Simulation summary

MACE-MPA-0 (machine-learned potential) gives ordered Mg0.75Cd0.25Ge2 (R-3m) (remark: without LO-TO splitting) a highest Γ-point phonon frequency of 214 cm⁻¹.
MACE-MPA-0 (machine-learned potential) gives A15 V3Au (Pm-3n) (-1.2% biaxial strain in the (001) plane) (remark: without LO-TO splitting) a highest Γ-point phonon frequency of 218 cm⁻¹.
PET-OMat-S (machine-learned potential) gives ErMnFe4 (F-43m) (remark: without LO-TO splitting) a highest Γ-point phonon frequency of 321 cm⁻¹.
DFT-PBEsol gives HfTiGaC (P-3m1) (remark: without LO-TO splitting) a highest Γ-point phonon frequency of 644 cm⁻¹.
Experimentally, unstrained GeO2 (P3121) has a highest zone-centre phonon of 960 cm⁻¹ (Raman). SG4 gives hexagonal GeO2 (-3% biaxial strain in the (0001) plane) (remark: without LO-TO splitting) a highest Γ-point phonon frequency of 901 cm⁻¹.
r2SCAN+D3(BJ)-ATM predicts that HfTiSi2S8 (I-4m2) (-2.25% uniaxial strain along [100]) (remark: without LO-TO splitting) has a highest Γ-point phonon frequency of 620 cm⁻¹.
hybrid DFT (HSE06) predicts that Be2SnSiAs4 (I-4) (-0.8% biaxial strain in the (110) plane) (remark: without LO-TO splitting) has a highest Γ-point phonon frequency of 573 cm⁻¹.
hybrid DFT (HSE06) predicts that CoB (Pnma) (-0.8% biaxial strain in the (001) plane) (remark: without LO-TO splitting) has a highest Γ-point phonon frequency of 748 cm⁻¹.